Formula  Space group  Case  Theory  Result  measured
MgGeO3  R32, no. 155  -  MACE-MPA-0 (machine-learned potential)  cell volume per atom 10.0 Å^3/atom  MgGeO3 (C2/c): volume = 10.88 Å³/atom (293 K, diffraction)
MoMn2Si  Fm-3m  -  PBEsol  cell length a 5.735 Å  -
rhombohedral Sb (0001)  R-3m, no. 166  7.4 Å film  PBEsol  mean nearest-neighbour distance 2.922 Å; film thickness measured between the outermost atomic centers 5.222 Å; shortest interatomic distance d_min 2.922 Å  -
CrAgSeTe  R3m, no. 160  -  PBEsol  net magnetic moment μ 0.75 Bohr magnetons per atom  -